r²SCAN predicts that Pd2Ni12CuAg [Cmmm] has a formation energy of 0.09 eV per atom.
B3PW91 predicts that CaFeOTe [P21/m] (+2% biaxial strain in the (001) plane) has a net spin moment of 0.00 μB/atom.
HSE gives FePd3 [P4/mmm] a net spin moment of 0.06 μB/atom. Experimentally, FePd3 (phase not stated) has a saturation moment per atom of 1.09 μB (atomically ordered, extrapolated to 0 K and infinite field, magnetic induction).
PET-OMat-S (machine-learned potential) gives Ba2MgAs2 [#36] a V/N of 33.5 Å^3/atom.
HSE06+D3(BJ) predicts that C10H16O5 [#1] has a computed minimum direct band gap of 7.244 eV.
r²SCAN predicts that langasite-type La3Ga5SnO14 has a computed bandgap of 4.07 eV. Measurements on it find a band gap of 4.6 eV (UV-vis absorption edge).
HSE predicts that Sr2TaNO3 [#71] (pressurized to 6 GPa) (remark: doubtful) has a CBM effective mass of 0.27 m_0.
GAM gives Fe5Co5PtNi [#44] an average DOS within approximately ±0.4 eV of the Fermi level of 0.695 states/eV per atom, a spin polarization P close to the Fermi level of -63.58 % and a maximum atom-resolved spin moment of 3.078 Bohr magnetons.
WC predicts that LaTiNi2Ge2 [#164] has an average DOS within approximately ±0.2 eV of the Fermi level of 0.653 states/eV per atom.
GGA-PBEsol predicts that Cu2ZnGeS4 [Ama2] has a directionally averaged hole effective mass (harmonic mean) of 0.266 m_0.
LDA gives BaSr3SeTe3 [Amm2] (+2% biaxial strain in the (010) plane) a directionally averaged hole effective mass (harmonic mean) of 0.376 m_0.
LDA predicts that Hf2VPt [#123] has an average DOS within approximately ±0.2 eV of the Fermi level of 0.950 states/eV per atom and a mean Fermi velocity ⟨vF⟩ of 3.736 10⁵ m/s.
LDA predicts that Sc2GeTe4 [#227] has a formation energy of -0.84 eV per atom.
SCC-DFTB+LJ (tight binding) gives C18H10S4 [#2] (pressurized to 6 GPa) (remark: doubtful) a directionally averaged hole effective mass (harmonic mean) of 1.442 m_0.
GGA-PBEsol predicts that FeRuO4 [#44] has a V/N of 9.4 Å^3/atom.
LAK predicts that alpha-uranium disilicide has an average DOS within approximately ±0.2 eV of the Fermi level of 1.479 states/eV per atom.
GGA-PBEsol predicts that Ca2Zr2S3O3 [#42] has a CBM effective mass of 0.45 m_0.
GGA-PBEsol predicts that Sc2In2GaN5 [R-3m] has a G_VRH of 100.1 GPa, an aggregate Young's modulus Y (VRH) of 257.5 GPa, an elastic stiffness c11 of 373.2 GPa, an elastic stiffness c12 of 134.9 GPa and an elastic stiffness c13 of 102.0 GPa.
HSE predicts that PbCd2ZnSe4 [Pm] (Pm order with 62% unlike pairs) has a lattice parameter along the a axis of 7.439 Å, a b lattice parameter of 4.264 Å, a c lattice constant of 7.361 Å, a crystallographic density Dx of 5.822 g cm⁻³ and an average nearest-neighbor distance of 2.595 Å.
rev-vdW-DF2 gives tantalum carbide [#194] a formation energy of -0.48 eV per atom. In the lab, TaC (Fm-3m) shows a formation enthalpy of -146.4 kJ/mol (single crystal, 298 K).
MACE-MPA-0 (machine-learned potential) predicts that Ni2PdCuIn2 [#156] has an elastic stiffness c11 of 194.1 GPa, an elastic stiffness c12 of 104.8 GPa, an elastic stiffness c13 of 78.13 GPa, an elastic stiffness c33 of 220.7 GPa and an elastic stiffness c44 of 22.43 GPa.
r2SCAN+D3(BJ) gives TaTi2Se4Te2 [#156] ((0001) in-plane biaxial strain of +2%, no out-of-plane cell relaxation) an elastic strain energy of 8.980 meV per atom and a mean in-plane stress σ∥ (positive = tensile) of 2.942 GPa.
GGA-PBEsol gives Rb3ReH6 [#225] a V/N of 17.0 Å^3/atom.
r²SCAN gives RuAg2Cu3 [#156] ((0001) in-plane biaxial strain of +2.4%, no out-of-plane cell relaxation) (remark: doubtful) a maximum atom-resolved spin moment of 1.105 Bohr magnetons.
r²SCAN gives Cs2CrF5 [P4/mmm] (on the lattice of Cs2MoF5) a maximum atom-resolved spin moment of 2.840 Bohr magnetons.
GGA-PBEsol predicts that Fe3PtNi2 [#156] has an average DOS within approximately ±0.2 eV of the Fermi level of 1.260 states/eV per atom, a spin polarization P close to the Fermi level of -69.58 %, a maximum atom-resolved spin moment of 2.646 Bohr magnetons and an orbital magnetic moment of the most magnetic element of 0.074 Bohr magnetons.
r²SCAN predicts that MoIrNi [P21/m] (-1.5% biaxial strain in the (001) plane, other dimensions held) (remark: doubtful) has an elastic strain energy of 12.54 meV per atom.
rev-vdW-DF2 predicts that Ga2S2Te [#166] has a computed bandgap of 0.00 eV.
HSE06+D3 predicts that HfTiSnS6 [R-3] (R-3 order with 100% unlike pairs) has a computed bandgap of 1.34 eV.
optB86b-vdW gives MoVSeTe3 [P3m1] (remark: doubtful: it includes the strain energy of another functional's geometry) a formation energy of -0.37 eV per atom.
GGA-PBEsol predicts that Ag2GeS3 [#36] (+0.8% equibiaxial strain in (100)) has a CBM effective mass of 0.10 m_0.
r²SCAN predicts that Zr3W2 [#139] has an elastic stiffness c33 of 150.3 GPa, an elastic stiffness c44 of 28.30 GPa, a VRH Poisson's ratio of 0.369, a longitudinal wave speed cL in a polycrystal of 3.987 km s⁻¹, a S-wave velocity of the polycrystalline material of 1.818 km s⁻¹ and a Debye temperature from elastic constants of 225.4 K.